* Ca4MnFe8O17 in C2, #5: PBE+U maximum site-projected spin moment 4.540 μ_B
* HfNbSi2 in Immm, #71: optB88-vdW electronic density of states near the Fermi level (within about 0.2 eV) 0.401 states/eV per atom, average vF 6.314 10⁵ m/s
* lithium nickel oxide (LiNiO2) in C2/m, #12: WC net magnetic moment μ 0.25 μB per atom
* Fe2PtNi in Cmmm, #65, biaxially strained by +3% in the (010) plane, cell otherwise fixed: EAM (force field) elastic strain energy 21.57 meV/atom, half-trace of the in-plane stress tensor (compression negative) 9.114 GPa
* titanium ditelluride (TiTe2), atomically thin sheet: DFT (LDA) (remark: without LO-TO splitting) top zone-centre optical mode 274 cm-1
* LaY2LuO6 in Cm, #8, (100) biaxial strain, ε = +0.75%: DFT-PBE average electron effective mass 1.25 m_0
* ZnFeO2 in P4/mmm, #123: DFT-PBE net magnetic moment μ 1.01 μB per atom
* D022 Pd3In, initial structure: I4/mmm, variant 2: PET-OMAD-S (machine-learned potential) G_Hill 49.78 GPa, E_VRH 135.4 GPa, elastic stiffness coefficient c11 210.7 GPa, elastic stiffness coefficient c12 113.4 GPa, elastic stiffness coefficient c13 151.8 GPa, elastic stiffness coefficient c33 197.3 GPa
* Pd6Ge2Si in P-62m, #189, biaxially strained by +3.6% in the (0001) plane, cell otherwise fixed: DFT-PBE (remark: doubtful) elastic strain energy 39.36 meV/atom
* double perovskite BYNO, (110) biaxial strain, ε = -1.5%: DFT-PBE (remark: without LO-TO splitting) top zone-centre optical mode 798 cm-1 [expt.: unstrained Ba2YNbO6 (Fm-3m): highest zone-centre phonon = 806 cm⁻¹ (powder, Raman)]
* SnSiO4 in Cmmm, #65, -1% uniaxial deformation along [100]: PBE+D3 computed band gap Eg 1.53 eV
* rubidium cadmium fluoride (RbCdF3) in Pm-3m, #221, biaxially strained by -2.25% in the (110) plane, cell otherwise fixed: DFT-PBE (remark: without LO-TO splitting) top zone-centre optical mode 447 cm-1
* Li8MgMn3Ir4 in P-42m, #111: DFT-PBE net magnetic moment μ 0.21 μB per atom
* FeIn2TiO6 in P-6m2: PET-OMat-S (machine-learned potential) elastic stiffness coefficient c44 69.86 GPa
* tantalum ditelluride (TaTe2) in P63/mmc, #194: PBE+D3(BJ) ρ_calc 9.364 g/cm3, average nearest-neighbour interatomic distance 2.790 Å, a-axis lattice constant 3.625 Å, c lattice constant 13.60 Å, minimum distance from Ta to any other atom 2.790 Å [expt.: TaTe2 (phase not stated): density = 9.4 g/cm³ (monoclinic)]
* strontium subnitride (Sr2N) in R-3m, #166, +2.4% uniaxial deformation along [0001]: LDA (VWN) computed band gap Eg 0.00 eV
* Pb2SeTe in P4/mmm, #123: HSEsol computed band gap Eg 0.53 eV [expt.: PbSe0.5Te0.5 (alloy, Fm-3m): band gap = 0.3 eV (300 K, optical gap)]
* MnRuAs in P-62m, -3% biaxial strain in the (0001) plane: DFT-PBE electronic density of states near the Fermi level (within about 0.2 eV) 0.547 states/eV per atom, spin polarization near EF -1.14 %, maximum site-projected spin moment 3.473 μ_B, half-trace of the in-plane stress tensor (compression negative) -8.909 GPa
* SrAl2TiO6 in R32, #155, at 6 GPa: DFT-r2SCAN directional harmonic mean hole mass ⟨1/mh*⟩⁻¹ 1.323 m_0
* copper (Cu) in Fm-3m, #225: DFT-PBEsol elastic stiffness coefficient c44 92.27 GPa, Poisson's ratio (Voigt–Reuss–Hill average) 0.341, longitudinal wave speed cL in a polycrystal 5.125 km/s, transverse sound velocity vt of the polycrystalline aggregate 2.516 km/s, θD from elastic constants 374.4 K [expt.: C44 = 75 GPa (from elastic measurements), Poisson's ratio = 0.35 (fcc, 293 K), longitudinal speed of sound = 5010 m/s (298 K, rolled), transverse speed of sound = 2325 m/s (fcc), Debye temperature = 343 K (fcc)]
* Ta5Nb5Si6 in I-4, #82, (001) biaxial strain, ε = +0.8%: DFT-PBE volume 16.3 Å3/atom
* Ga5AlN6 in Cm, #8: PET-OMAD-S (machine-learned potential) G_Hill 103.3 GPa, E_VRH 261.3 GPa, Poisson's ratio (Voigt–Reuss–Hill average) 0.265, empirically estimated Vickers hardness 15.60 GPa, longitudinal wave speed cL in a polycrystal 7.548 km/s, transverse sound velocity vt of the polycrystalline aggregate 4.271 km/s
* MgZnO2 in P-4m2, +2% biaxial strain in the (001) plane: HSE06@PBE computed band gap Eg 3.56 eV [expt.: Mg0.5Zn0.5O (alloy): band gap = 4.5 eV (film)]
* δ′-NbN in P63/mmc: DFT-PBEsol volume 10.4 Å3/atom [expt.: volume = 10.55 Å³/atom (diffraction)]
* A-gadolinium oxide, (0001) biaxial strain, ε = -1%: WC net magnetic moment μ 2.80 μB per atom
* Ga2S2Te in I41md, #109, (001) biaxial strain, ε = -2.4%: DFT-PBEsol out-of-plane strain normal to (001) 1.301 %
* Zn7S5Se2 in I-4m2: PET-MAD-S 1.6+D3(BJ) (machine-learned potential) volume 20.1 Å3/atom
* Co4HfZrSi4 in C2/m, #12, +3% uniaxial deformation along [100]: DFT-PBEsol volume 13.2 Å3/atom
* NiAg in R-3m, #166: MACE-MPA-0 (machine-learned potential) G_Hill 48.37 GPa, E_VRH 128.2 GPa, elastic stiffness coefficient c11 215.3 GPa, elastic stiffness coefficient c12 98.39 GPa, elastic stiffness coefficient c13 69.53 GPa, elastic stiffness coefficient c33 201.6 GPa
* potassium hexafluorogermanate (K2GeF6) in P-3m1, #164, +0.75% uniaxial deformation along [0001]: HSE06@PBE computed lowest direct band-gap energy E_dir 8.472 eV
* Fe2Pt3Ni3 in P4mm, #99, (001) biaxial strain, ε = -2%: PET-OMat-S (machine-learned potential) volume 12.6 Å3/atom
* Pb2Mg2S3Se in P3m1, #156: PET-OMat-S (machine-learned potential) volume 29.9 Å3/atom